Computed values

Formula, Symmetry, System, Functional, Remark, Calculated E_gap [eV], expt.
Rh, Fm-3m, -, PBE+SOC, -, 0.00, "band gap = 0 eV (a metal, no gap)"
YScAlN3, Imm2, -, PBEsol0, -, 2.23, -
ilmenite-type MgSnO3 (11-20), -, film thickness 8.0 Å, HSE06, -, 2.80, "MgSnO3 (phase not stated): optical gap = 3.38 eV (film, direct allowed, spray-deposited from 1:1 Mg:Sn solution, annealed at 500 C, Tauc plot)"
Si (111), -, 6.3-Å-thick slab passivated with hydrogen, PBEsol, -, 1.31, "bulk Si (diamond cubic, Fd-3m): band gap = 1.1 eV"
beta-NbNO (010), -, film thickness 7.5 Å, vdW-DF-cx, -, 0.95, NbNO (P21/c): band gap = 2.1 eV (film)
Si2GeO6, C222, -, HSEsol, -, 6.50, -
TlGaSe2, I4/mcm, "(100) surface, 3.9 Å film", HSE06@PBE, -, 1.54, bulk TlGaSe2 (C2/c): band gap = 1.93 eV (indirect)
Cd2MgSeTe2 (11-20), P3m1, film thickness 6.8 Å, HSE06@PBE, -, 2.35, -
Li9Bi2Sb, Immm, "(001) surface, 21.0 Å film", HSE06@PBE, -, 1.10, -
In3GaAlP5 (11-20), R3m, film thickness 4.0 Å, PBEsol, -, 1.84, -
antifluorite Mg2Ge (111), -, film thickness 14.7 Å, HSE06@PBE, -, 0.85, "bulk Mg2Ge (Fm-3m): band gap = 0.55 eV (polycrystal, thermal gap, extrapolated to 0 K)"
SnPb3S2Se2, -, 2D sheet, SCAN, -, 1.63, -
RbZrFeAs2, I-4m2, -, PBEsol, -, 0.00, -
Sb2Se3, Pnma, "2D sheet, 1-layer", HSE06@PBE, -, 1.33, "bulk Sb2Se3 (orthorhombic, Pnma): band gap = 1.2 eV"
LaSc3Co4Te4, P-43m, -, PBEsol, -, 0.79, -
CsKBr2, -, "thin film exposing the (11-20) face, ≈7 Å thick, Cs → Rb substitution at the outermost Cs sites", PBE0@PBE, -, 5.74, -
HfO2, -, "thin film exposing the (100) face, ≈9 Å thick, Hf → Sn substitution at the outermost Hf sites", LDA, -, 0.48, -
w-BN (10-10), -, film thickness 4.4 Å, r²SCAN, -, 5.08, "bulk BN (h-BN, P63/mmc): band gap = 6.1 eV"
Cd2SeTe (11-20), P3m1, film thickness 9.1 Å, PBE0@PBE, -, 2.82, -
YCrO3, Pnma, "(100) surface, 11.0 Å film", PBEsol, not the ground state, 0.38, -
NaLiTaNbO6, R3, -, HSE06, -, 4.64, -
MgO, -, "thin film exposing the (110) face, ≈10 Å thick, Mg → Zn substitution at the outermost Mg sites", PBE, -, 1.14, -
TiAl3, -, "thin film exposing the (100) face, thickness t ≈ 10 Å", RPBE, -, 0.00, -
Zn3Cd2S4Se, Cm, -, HSE06@PBE, -, 2.36, -